DD-RSH-CAM with spin-orbit coupling run on AgCd2AlTe4 (space group I-42m, No. 121) finished: computed VBM–CBM gap = 1.98 eV
DFT (r2SCAN) run on Ta3AlC (space group Cmcm, No. 63) finished: bulk elastic modulus = 220 GPa
LDA against the same mixture relaxed again run on CaAg2Ge2 (space group I4/mmm, No. 139), compare: mixture finished: LDA energy relative to the mixture of competing phases = -38 meV atom⁻¹
DFT (r2SCAN) run on HfVTc (space group Imma, No. 74) finished: average volume per atom = 16.4 Å3/atom
DFT (r2SCAN) run on NaSr3RuO6 (space group R-3c, No. 167) finished: magnetization M = 0.00 μB per atom
r2SCAN+U+rVV10 run on CrTiBr6 (space group P-31c) finished: G = 10 GPa, E = 26 GPa
DFT (r2SCAN) run on Hf6FeGa2 (space group P-62m) finished: G = 58 GPa, E = 150 GPa
DFT (r2SCAN) run on NiIrO4 (space group I4_1md, No. 109) finished: computed VBM–CBM gap = 0.00 eV
hybrid DFT (HSE06) run on CaAgAs (space group P-62m) finished: computed VBM–CBM gap = 0.00 eV
the RPA on formation and cohesion (on r2SCAN's orbitals) run on IrGe (space group Pnma, No. 62) finished: RPA cohesive energy = 5.87 eV per atom, random-phase-approximation (RPA) formation energy = -0.32 eV per atom [experimental value: formation enthalpy = -66.2 kJ/mol (by direct synthesis calorimetry)]
DFT (r2SCAN) run on ordered CdTe0.25Se0.75 (space group Pmm2, No. 25), gap: HSE06, wavelength: 589, thickness: 500 finished: computed Kane energy at the minimum direct band gap = 2.46 eV
DFT (r2SCAN) run on Zr4Co2In5 (space group P2/m, No. 10) finished: magnetization M = 0.00 μB per atom
the relaxation of a second structure type (r2SCAN) run on Zn2PI (space group I-42d, No. 122) finished: DFT Eg(α-NaFeO2 type) − Eg(original phase) = -2.39 eV, relative volume change on going to the α-NaFeO2-type phase = -17.7 %
HSE06, without spin-orbit coupling run on NdMgAsO (space group P4/nmm) (remark: 4f levels left out) finished: computed band-gap energy (Eg) in the PV cell = 1.86 eV
DFT (r2SCAN) run on Ni2GaGe3 (space group P-4m2, No. 115) finished: magnetization M = 0.00 μB per atom
DFT (r2SCAN) run on Fe3Al2Ge (space group P-3m1, No. 164) finished: magnetization M = 0.00 μB per atom
hybrid DFT (HSE06) run on Li8TiO6 (space group R-3, No. 148) finished: computed Eg (direct) = 5.28 eV
DFT (r2SCAN) run on (100)-oriented Ni4TiGeO8 surface (space group F-43m, No. 216) finished: E_surf = 1.44 J/m2
r2SCAN+rVV10 run on Cs2Sr3I8 (space group C2/m, No. 12) finished: average volume per atom = 53.8 Å3/atom
r2SCAN+rVV10 run on Cd2ZnSe3 (space group Imm2) finished: magnetization M = 0.00 μB per atom
the RPA on the bulk modulus (on r2SCAN's orbitals) run on tetragonal Pt2Si finished: RPA bulk modulus = 231.2 GPa
AFQMC on cohesion (with the RPA's size correction) run on CaMgO2 (space group Pmmn, No. 59) finished: E_coh (AFQMC) = 5.26 eV per atom, proportion of the cohesion energy arising from correlation effects = 33 %
DFT (r2SCAN) run on (01-12)-oriented NaCaCl3 surface (space group R-3, No. 148) finished: E_surf = 0.27 J/m2
DFT (r2SCAN) run on Rb2CrF6 (space group I4/mmm, No. 139) finished: average volume per atom = 17.0 Å3/atom [experimental value: Rb2CrF6 (Fm-3m): volume = 17.20 Å³/atom (diffraction)]
r2SCAN+rVV10 run on (C4H4N2)(C2I2) (space group P-1, No. 2) finished: enthalpy of formation = 0.31 eV per atom
DFT (r2SCAN) run on Mg2GaSbO6 (space group R3, No. 146) finished: G = 97 GPa, E = 247 GPa
DFT (r2SCAN) run on Be2SeS (space group P-4m2) finished: average volume per atom = 15.8 Å3/atom
DFT (r2SCAN) run on hexagonal FeGe (space group P6/mmm) finished: enthalpy of formation = 0.01 eV per atom
DFT (r2SCAN) run on Ba2SiTe4 (space group P2_1/m, No. 11) finished: density ρ = 5.05 g/cm3, formation energy ΔEcp relative to the most competing phases = -4 meV atom⁻¹, cohesive energy (E_coh) = 3.83 eV per atom [experimental value: density = 5.22 g/cm³ (monoclinic)]
DFT (r2SCAN) run on Cs3IrO4 (space group I4/mmm) finished: G = 16 GPa, E = 42 GPa
DFT (r2SCAN) run on Fe2N (space group P-1, No. 2) finished: average volume per atom = 10.2 Å3/atom [experimental value: Fe2N (P-31m): volume = 9.75 Å³/atom (diffraction)]
r2SCAN+rVV10 run on Cu6I5Br (space group P3m1, No. 156) finished: density ρ = 5.97 g/cm3, formation energy ΔEcp relative to the most competing phases = 23 meV atom⁻¹, cohesive energy (E_coh) = 2.99 eV per atom